DFT results

- Nb2O5 (space group C2/m): PET-OMat-S (machine-learned potential) Poisson's ratio (Hill average) 0.351, longitudinal speed of sound in a polycrystal 4.926 km/s, transverse speed of sound in a polycrystal 2.357 km/s, elastic Debye temperature 296.7 K; vs observed: Nb2O5 (P2/m): Poisson's ratio = 0.32 (polycrystal, 295 K, sonic resonance)
- RhCoNb6 (space group Pm-3, No. 200): PBEsol Poisson's ratio (Hill average) 0.314, longitudinal speed of sound in a polycrystal 6.026 km/s, transverse speed of sound in a polycrystal 3.136 km/s, elastic Debye temperature 412.5 K
- CuPtFe (space group Imm2, No. 44): PBEsol Poisson's ratio (Hill average) 0.321, longitudinal speed of sound in a polycrystal 4.886 km/s, transverse speed of sound in a polycrystal 2.509 km/s, elastic Debye temperature 357.9 K
- NiCoPd8Fe6 (space group Cmmm, No. 65): PBEsol Poisson's ratio (Hill average) 0.302, longitudinal speed of sound in a polycrystal 5.561 km/s, transverse speed of sound in a polycrystal 2.961 km/s, elastic Debye temperature 418.0 K